| Compound | Space group | System | Functional | Result | experiment |
|---|---|---|---|---|---|
| orthorhombic Cd2SSe | I2_12_12_1, No. 24 | (001) biaxial strain, ε = -2% | DFT-r2SCAN | a-axis lattice constant 5.890 Å; b-axis lattice constant 5.891 Å; cell parameter along the c axis 24.71 Å; mass per unit volume 5.203 g/cm^3; average nearest-neighbor distance 2.567 Å; minimum distance from S to its nearest neighbors 2.543 Å | - |
| rhombohedral PbMg3S4 | R3m, No. 160 | at 1.5 gigapascals | DFT-PBEsol | a-axis lattice constant 4.003 Å; cell parameter along the c axis 42.04 Å; mass per unit volume 3.486 g/cm^3; average nearest-neighbor distance 2.468 Å; minimum distance from Mg to its nearest neighbors 2.421 Å; maximum first-shell bond length around magnesium 2.457 Å | - |
| trigonal LaYO3 (lanthanum yttrium oxide) | P-3m1, No. 164 | (0001) biaxial strain, ε = +2.4% | DFT (LDA) | a-axis lattice constant 3.852 Å; cell parameter along the c axis 11.20 Å; mass per unit volume 6.363 g/cm^3; average nearest-neighbor distance 2.327 Å; minimum distance from O to its nearest neighbors 2.212 Å; maximum first-shell bond length around oxygen 2.827 Å | - |
| 1T-platinum diselenide | - | ε_[1-100] = -1%, uniaxial | PBE+D3(BJ) | a-axis lattice constant 3.748 Å; cell parameter along the c axis 4.829 Å; mass per unit volume 9.915 g/cm^3; average nearest-neighbor distance 2.519 Å; minimum distance from Pt to its nearest neighbors 2.519 Å; maximum first-shell bond length around platinum 2.526 Å | unstrained PtSe2 (Cd(OH)2 type, P-3m1): a = 3.728, c = 5.081 Å (293 K, X-ray powder diffraction); unstrained PtSe2 (P-3m1): density = 9.53 g/cm³ |
| rhombohedral SrSnS3 | R3m, No. 160 | at 2 gigapascals | DFT-PBE | a-axis lattice constant 4.029 Å; cell parameter along the c axis 25.34 Å; mass per unit volume 4.232 g/cm^3; average nearest-neighbor distance 2.743 Å; minimum distance from Sn to its nearest neighbors 2.633 Å; maximum first-shell bond length around tin 2.840 Å | - |
| orthorhombic Fe4Co5Pt | Cmmm, No. 65 | ε_[001] = +0.5%, uniaxial | DFT-PBEsol | a-axis lattice constant 2.785 Å; b-axis lattice constant 4.125 Å; cell parameter along the c axis 20.03 Å; mass per unit volume 10.29 g/cm^3; average nearest-neighbor distance 2.398 Å; minimum distance from Fe to its nearest neighbors 2.370 Å | - |
| monoclinic Hg11Ga4P4Cl16 | C2/m, No. 12 | ε_[001] = -1%, uniaxial | DFT (LDA) | a-axis lattice constant 12.73 Å; b-axis lattice constant 7.016 Å; cell parameter along the c axis 21.54 Å; mass per unit volume 5.497 g/cm^3; average nearest-neighbor distance 2.258 Å; minimum distance from Ga to its nearest neighbors 2.131 Å | Hg11Ga4P4Cl16 (C2/m): a = 12.762, b = 7.353, c = 22.04 Å (293 K, X-ray diffraction, on the paper's own axes) |
| tetragonal GdMn2F8 | I-42m, No. 121 | - | PBE+U | a-axis lattice constant 5.059 Å; cell parameter along the c axis 11.40 Å | - |
| trigonal Cu2ZrP2 | P-3m1, No. 164 | - | DFT-PBEsol | a-axis lattice constant 3.776 Å; cell parameter along the c axis 6.093 Å; mass per unit volume 6.186 g/cm^3; average nearest-neighbor distance 2.353 Å | - |
| tetragonal LiLaTi2O6 | I-42m, No. 121 | at 6 gigapascals | DFT-r2SCAN | a-axis lattice constant 5.327 Å; cell parameter along the c axis 7.713 Å; mass per unit volume 5.123 g/cm^3; average nearest-neighbor distance 2.027 Å; minimum distance from La to its nearest neighbors 2.465 Å; maximum first-shell bond length around lanthanum 2.663 Å | - |
| Al3As2Sb | Cm | - | DFT-r2SCAN | a-axis lattice constant 13.68 Å; b-axis lattice constant 4.135 Å; cell parameter along the c axis 11.68 Å; mass per unit volume 3.912 g/cm^3; average nearest-neighbor distance 2.494 Å; angle between the a and c axes of the conventional cell 115.1 degrees | - |
| cubic MoCoSi | F-43m, No. 216 | - | DFT-PBEsol | a-axis lattice constant 5.490 Å; mass per unit volume 7.344 g/cm^3; average nearest-neighbor distance 2.377 Å; minimum distance from Co to its nearest neighbors 2.377 Å; maximum first-shell bond length around cobalt 2.377 Å | - |
| orthorhombic HfNbVTiO8 | Pmmm, No. 47 | - | DFT-PBEsol | a-axis lattice constant 3.037 Å; b-axis lattice constant 6.606 Å; cell parameter along the c axis 6.634 Å; mass per unit volume 6.215 g/cm^3; average nearest-neighbor distance 1.974 Å | - |
| orthorhombic CrSBr (chromium sulfide bromide) | Pmmn, No. 59 | ε_[001] = -0.8%, uniaxial | rev-vdW-DF2 | a-axis lattice constant 3.525 Å; b-axis lattice constant 4.711 Å; cell parameter along the c axis 7.914 Å; mass per unit volume 4.143 g/cm^3; average nearest-neighbor distance 2.422 Å; minimum distance from S to its nearest neighbors 2.380 Å | CrSBr (Pmmn): a = 3.503, b = 4.763, c = 7.963 Å (single crystal, 294 K, single-crystal X-ray diffraction, on the paper's own axes); unstrained CrSBr (Pmmn): density = 4.148 g/cm³ (single crystal, 100 K, single-crystal XRD) |
| Cs2BrCl | P4/mmm | - | DFT-PBEsol | a-axis lattice constant 5.881 Å; cell parameter along the c axis 4.161 Å; mass per unit volume 4.399 g/cm^3; average nearest-neighbor distance 3.602 Å | - |
| wurtzite beryllium telluride | P6_3mc, No. 186 | - | DFT-PBEsol | a-axis lattice constant 3.953 Å; cell parameter along the c axis 6.528 Å; mass per unit volume 5.135 g/cm^3; average nearest-neighbor distance 2.427 Å | BeTe (F-43m): density = 5.09 g/cm³ |